Computed values

crystal & space group & method & remark & result & experimental value \\
\hline
Mn2O3 & Pbca & BLYP & - & μ$_{spin}$(Mn) 3.20 μ_B & ordered moment = 3.5 μB (for Mn, 2 K, neutron powder diffraction) \\
chalcopyrite As$_{2}$GeMn & - & revTPSS & - & μ$_{spin}$(Mn) 3.82 μ_B & - \\
MnSn$_{2}$ & I4/mcm, no. 140 & revPBE & - & μ$_{spin}$(Mn) 2.88 μ_B & ordered moment = 2.36 μB (CuAl2 (C16) type, for Mn, 77 K, neutron diffraction) \\
tetragonal BMn$_{2}$ & - & DFT-PBE & - & μ$_{spin}$(Mn) 1.23 μ_B & - \\
pyrite-type MnSe$_{2}$ & - & revPBE & - & μ$_{spin}$(Mn) 4.15 μ_B & ordered moment = 5 μB (pyrite, for Mn) \\
C1b MnNiSb & - & rVV10 & - & μ$_{spin}$(Mn) 3.60 μ_B; μ$_{spin}$(Ni) 0.30 μ_B & ordered moment = 3.85 μB (for Mn, XMCD sum rules), ordered moment = 0.19 μB (for Ni, 15 K, polarized neutron scattering) \\
Al$_{2}$MnO$_{4}$ spinel & Fd$\bar{3}$m, no. 227 & PBE+D3 & D3 may have made this false & μ$_{spin}$(Mn) 3.84 μ_B & ordered moment = 3.3 μB (spinel, for Mn, neutron diffraction) \\
MnPSe$_{3}$ & R$\bar{3}$, no. 148 & DFT-PBE & - & μ$_{spin}$(Mn) 4.21 μ_B & ordered moment = 4.74 μB (for Mn, 4.2 K, neutron powder diffraction) \\